Ca2RhNbO6 in P21/c by r²SCANh -> calculated least direct gap 2.34 eV, calculated band gap with spin-orbit coupling 2.28 eV, density 5.32 g/cm³, energy above competing phases -3 meV/atom
YUO$_{4}$ in Fddd by HSE -> calculated least direct gap 3.02 eV
Sn2Nb2O7 in Fd-3m by HSE -> calculated least direct gap 1.76 eV, calculated band gap with spin-orbit coupling 1.52 eV [expt.: band gap = 2.4 eV (pyrochlore)]
KGa2TiSbO8 in P42/m by HSE -> calculated least direct gap 4.05 eV
AlSiO$_{2}$(AsO$_{4}$) in P2$_{1}$2$_{1}$2$_{1}$ by HSE -> calculated least direct gap 6.46 eV
PbSc$_{2}$S$_{4}$ in Fd$\bar{3}$m by HSE -> calculated least direct gap 2.29 eV
BaPdSe$_{2}$ in Cmcm by r²SCANh -> calculated least direct gap 1.02 eV, calculated band gap with spin-orbit coupling 0.99 eV, density 5.80 g/cm³, energy above competing phases 20 meV/atom
RbGdTiO$_{4}$ in P$\bar{4}$2$_{1}$m by HSE -> calculated least direct gap 4.00 eV
ZrRuPo in F-43m by HSE -> calculated least direct gap 0.49 eV
Ga$_{2}$TeSe in R3m by HSE -> calculated least direct gap 1.20 eV, calculated band gap with spin-orbit coupling 1.12 eV [expt.: GaTe0.5Se0.5 (alloy, monoclinic, C2/m): band gap = 1.8 eV (nanostructure, photoluminescence)]
rorisite (CaClF) in P4/nmm by HSE -> calculated least direct gap 7.29 eV
InTaSe3 in Pnma by HSE -> calculated least direct gap 0.42 eV, calculated band gap with spin-orbit coupling 0.43 eV
Zn2InNbN4 in Pm by HSE -> calculated least direct gap 1.83 eV, calculated band gap with spin-orbit coupling 1.83 eV
CaCdHf2O6 in Pmc21 by HSE -> calculated least direct gap 4.89 eV
Na$_{2}$AgMoCl$_{6}$ in P$\bar{3}$1c by HSE -> calculated least direct gap 3.70 eV
CuZn$_{2}$AlSi$_{2}$O$_{8}$ in R3 by HSE -> calculated least direct gap 2.42 eV, density 3.91 g/cm³, energy above competing phases 70 meV/atom
ZrSiO$_{4}$ in I4$_{1}$/amd by HSE -> calculated least direct gap 6.73 eV, calculated band gap with spin-orbit coupling 6.45 eV [expt.: band gap = 7.1 eV (estimate from synchrotron-excited luminescence spectra)]
Gd$_{2}$GeO$_{5}$ in P2$_{1}$/c by HSE -> calculated least direct gap 5.63 eV
Cs$_{3}$LiCu$_{2}$Te$_{2}$S in Cmcm by r²SCANh -> calculated least direct gap 2.80 eV, density 3.72 g/cm³, energy above competing phases 89 meV/atom
K3CuGeSi3 in Pmn21 by HSE -> calculated least direct gap 1.72 eV, calculated band gap with spin-orbit coupling 1.58 eV
MgBeSi2N4 in Pc by HSE -> calculated least direct gap 6.64 eV
BaHgO$_{2}$ in R$\bar{3}$m by HSE -> calculated least direct gap 4.01 eV, calculated band gap with spin-orbit coupling 3.94 eV
K$_{2}$CoO$_{3}$ in Cmcm by r²SCAN -> calculated least direct gap 1.30 eV
NaSrCaHf$_{2}$TaO$_{9}$ in Pnma by HSE -> calculated least direct gap 5.23 eV, density 7.23 g/cm³, energy above competing phases 17 meV/atom